Computed values

At the r²SCAN+rVV10 level, I-Cu2WS4 shows a cell volume per atom of 21.0 A^3/atom.
At the PBE level, hexagonal SrAgGe [P6_3/mmc, #194] shows a cell volume per atom of 26.4 A^3/atom.
According to r2SCAN, Sm2O3 [P-3m1] has a cell volume per atom of 14.7 A^3/atom. As measured, Sm2O3 (C2/m) has a volume of 14.97 Å³/atom (diffraction).
At the r2SCAN level, monoclinic Tb2HfN2S2 [P2_1/c, #14] shows a cell volume per atom of 18.5 A^3/atom.
According to r2SCAN, cubic Ca6GaSbO2 [Fm-3m, #225] has a cell volume per atom of 21.8 A^3/atom.
At the r²SCAN+rVV10 level, monoclinic BeNiF6 [P2_1/c, #14] shows a cell volume per atom of 10.2 A^3/atom.
At the r²SCAN+rVV10 level, ThSnBr6 [P42/m] shows a cell volume per atom of 31.1 A^3/atom.
At the r²SCAN+rVV10 level, tetragonal Pa3Al [I4/mmm, #139] shows a cell volume per atom of 22.4 A^3/atom.
According to r2SCAN, RbTa(BO3)2 [R-3m] has a cell volume per atom of 13.2 A^3/atom.
According to r2SCAN, monoclinic RbBa3(N3)Te3 [P2/m, #10] has a cell volume per atom of 35.6 A^3/atom.
At the r²SCAN+rVV10 level, hexagonal Ca2InN [P6_3/mmc, #194] shows a cell volume per atom of 22.7 A^3/atom. In the lab, Ca2InN (Cmcm) shows a volume of 22.16 Å³/atom (diffraction).
According to PBE, NiAs-type RhBi [P63/mmc] has a cell volume per atom of 21.6 A^3/atom. Experiment gives it a volume of 20.55 Å³/atom (diffraction).